PET-OMat-S (machine-learned potential) run on Ag4SnSiS6 [Cm] finished: lowest ω_opt(Γ) (< 0 if imaginary) = 28.61 cm^-1
PET-MAD-S 1.6 (machine-learned potential) run on Ca4SnTe5 [I4/mmm, No. 139], at a pressure of 1.5 GPa finished: V/N = 31 Å^3/atom
MEAM (force field) run on Cr5Fe [Cmmm, No. 65] finished: polycrystalline shear modulus in the Voigt-Reuss-Hill approximation = 107.6 GPa, Young's modulus (Voigt–Reuss–Hill average) = 272.0 GPa, Voigt-Reuss-Hill Poisson ratio ν_VRH = 0.264, speed of sound (longitudinal, polycrystalline) = 6.763 km/s, speed of sound (shear waves, polycrystal) = 3.830 km/s, Debye temperature (elastic) = 555.2 K
DFT (PBEsol) run on Co2NiAl [Fm-3m, No. 225] finished: V/N = 11 Å^3/atom
DFT (PBEsol) run on VPt4Si5 [P3m1, No. 156], biaxial ε∥ = +0.8%, (0001) plane finished: electronic density of states near the Fermi level (within about 0.2 eV) = 0.379 states/eV per atom, total energy per atom referenced to zero strain = 1.927 meV/atom, mean in-plane stress (negative in compression) = 2.439 GPa
DFT (PBEsol) run on Fe2PdPtTe8 [C2/m, No. 12], biaxial ε∥ = -1%, (001) plane finished: V/N = 23 Å^3/atom
DFT-LDA run on Heusler UNi2Sn finished: electronic density of states near the Fermi level (within about 0.2 eV) = 1.292 states/eV per atom, average vF = 1.807 10⁵ m/s, polycrystalline shear modulus in the Voigt-Reuss-Hill approximation = 52.63 GPa, Young's modulus (Voigt–Reuss–Hill average) = 143.5 GPa, C11 = 275.3 GPa, C12 = 125.6 GPa
GW (G0W0 from HSE06) run on YSc3AlN5 [Imm2, No. 44] finished: calculated E_gap = 1.4 eV
rVV10 run on C24H12Cl4N4O2S8 [P-1, No. 2], at a pressure of 1 GPa (remark: without LO-TO splitting) finished: highest Γ-point phonon frequency = 3204 cm^-1
rVV10 run on C7H3IN4 [P2_1, No. 4], at a pressure of 1.5 GPa finished: V/N = 12 Å^3/atom; vs expt.: C7H3IN4 (P21) at ambient pressure: volume = 13.22 Å³/atom (100 K, diffraction)
DFT (PBEsol) run on Cd2PbSiSb4 [I-42m, No. 121] finished: electronic density of states near the Fermi level (within about 0.2 eV) = 0.251 states/eV per atom
DFT (PBEsol) run on Pt5CuP [P4/mmm, No. 123], biaxial ε∥ = +0.75%, (001) plane finished: calculated E_gap = 0.0 eV